When ReIr₂ (space group Cmcm, #63) is calculated with r2SCAN meta-GGA, the calculated energy band gap is 0.0 eV. We ran r2SCAN+rVV10 on pyrite-type CdSe₂ (space group Pa-3, #205) and found that its net spin moment is 0.0 Bohr magnetons per atom. We ran r2SCAN meta-GGA on RhTaO₄ (space group Pna2₁, #33) and found that its density is 8.72 g cm⁻³, its signed distance to the hull of all other phases (positive above) is 31 meV atom⁻¹ and its cohesive energy (E_coh) is 6.26 eV/atom. We ran the study of doping limits (r2SCAN, against HSE06's band edges) on Tl9GaTi3O12 (space group P21) and found that its depth of the n-type pinning level below the bottom of the conduction band is 1.45 eV, its p-type doping limit above the VBM is 1.03 eV and its lower of the n-type and p-type doping limits is 1.03 eV. We ran r2SCAN meta-GGA on Rb3Bi2ScO6 (space group P-3m1) and found that its rigidity modulus is 28 GPa and its E is 70 GPa. We ran HSE06 hybrid DFT on TlAsS2 (space group R-3) and found that its mean atomic volume is 31 A^3/atom. As measured, TlAsS2 (P21/c) has a volume of 25.61 Å³/atom (diffraction). We ran HSE06 hybrid DFT on Rb2In2Te3Se (space group Fmm2) and found that its calculated energy band gap is 2.1 eV. We ran r2SCAN meta-GGA on BaYZr3Os2SnS (space group P4/nmm) and found that its mean atomic volume is 24 A^3/atom. We ran r2SCAN meta-GGA on the (111) surface of Be2GaGeSiN5 (space group C222) (remark: may be polar) and found that its γ_surf is 2.6 J/m2. We ran r2SCAN meta-GGA on LiZrPtIn (space group F-43m, #216) and found that its mean atomic volume is 17 A^3/atom. When Ba₂ScIr₂O₂ (space group I4/mmm, #139) is calculated with r2SCAN meta-GGA, the rigidity modulus is 33 GPa and the E is 87 GPa. When CaPuO4 (space group C2/m) is calculated with HSE06 hybrid DFT (remark: the magnetic order is undecided), the max. atomic moment is 1.95 μ_B, the Js is 0.31 T and the energy by which FM order is favored over the best competing order is 3 meV per magnetic atom. When PtSb2(PO4)2(P2O7)2 (space group R-3) is calculated with r2SCAN+rVV10, the calculated energy band gap is 1.4 eV. When Ag₃Pb₂Ge₃P₆ (space group I-43m, #217) is calculated with r2SCAN meta-GGA, the density is 6.30 g cm⁻³, the signed distance to the hull of all other phases (positive above) is 4 meV atom⁻¹ and the cohesive energy (E_coh) is 3.35 eV/atom. We ran r2SCAN+rVV10, against HSE06's band edges on Li_{Mg} in AgMg₂AlTe₄ (space group I-42m, #121) and found that its deepest defect level measured from the nearest band edge is 0.41 eV and its acceptor level above the VBM is 0.41 eV. When Ba5Ta6O18 (space group Pmmm) is calculated with r2SCAN meta-GGA, the net spin moment is 0.0 Bohr magnetons per atom.